First-principles data

* TiHfZnMgN4 (space group P2/m), +2.4% biaxial strain in (001), no Poisson relaxation: DFT (r2SCAN) (remark: doubtful) ⟨ε∞⟩ 9.654, directionally averaged long-wavelength refractive index 3.107
* TiGe3N4O2 (space group P1): DFT (r2SCAN) ⟨ε∞⟩ 4.220, directionally averaged long-wavelength refractive index 2.054
* geikielite (TiMgO3): r²SCAN+D3(BJ)-ATM ⟨ε∞⟩ 4.385, directionally averaged long-wavelength refractive index 2.094, extraordinary minus ordinary refractive index -0.272 [expt.: refractive index 2.19 (geikielite (hexagonal), mean index)]
* NaPS2 (space group C2/c): DFT-PBEsol ⟨ε∞⟩ 7.148, directionally averaged long-wavelength refractive index 2.674
* InLiSe2 (space group P-4m2): DFT-PBEsol (remark: doubtful) ⟨ε∞⟩ 6.330, directionally averaged long-wavelength refractive index 2.516 [expt.: InLiSe2 (Pna21): refractive index 2.5178 (single crystal, at 550 nm, middle principal value, as-grown crystal, n_Y)]
* LiNaKCsTe2 (space group Pmm2): DFT (r2SCAN) ⟨ε∞⟩ 4.010, directionally averaged long-wavelength refractive index 2.002
* PtNaPS4 (space group I4/mcm): DFT (r2SCAN) ⟨ε∞⟩ 4.949, directionally averaged long-wavelength refractive index 2.225
* Sr3BaCs4As2Sb2 (space group Fmm2): DFT-PBEsol (remark: doubtful) ⟨ε∞⟩ 6.543, directionally averaged long-wavelength refractive index 2.558
* InAl4AsPSb3 (space group Cm): DFT-PBEsol (remark: doubtful) ⟨ε∞⟩ 12.07, directionally averaged long-wavelength refractive index 3.474
* zinc-blende ScN: r²SCAN+D3(BJ)-ATM ⟨ε∞⟩ 6.062, directionally averaged long-wavelength refractive index 2.462, extraordinary minus ordinary refractive index 0.000 [expt.: ScN (Fm-3m): electronic permittivity 8.3 (film, spectroscopic ellipsometry), refractive index 2.46]
* Ba2CaSnSe4 (space group P2/m): DFT (r2SCAN) ⟨ε∞⟩ 6.566, directionally averaged long-wavelength refractive index 2.562
* K2PtSe2 (space group Immm), +0.75% shear strain between [100] and [010]: HLE16 ⟨ε∞⟩ 5.034, directionally averaged long-wavelength refractive index 2.244
* Bi2Ca2Ba (space group P-3m1): DFT-PBEsol (remark: doubtful) ⟨ε∞⟩ 9.340, directionally averaged long-wavelength refractive index 3.056
* SnNa2GeCl6 (space group R3): DFT-PBEsol ⟨ε∞⟩ 3.603, directionally averaged long-wavelength refractive index 1.898, extraordinary minus ordinary refractive index -0.001
* Y2S3 (space group C2/c): DFT-PBEsol ⟨ε∞⟩ 6.555, directionally averaged long-wavelength refractive index 2.560 [expt.: Y2S3 (P21/m): refractive index 2.61 (at 589 nm, only one index listed)]
* Ag3SF (space group R3): AK13 ⟨ε∞⟩ 5.164, directionally averaged long-wavelength refractive index 2.272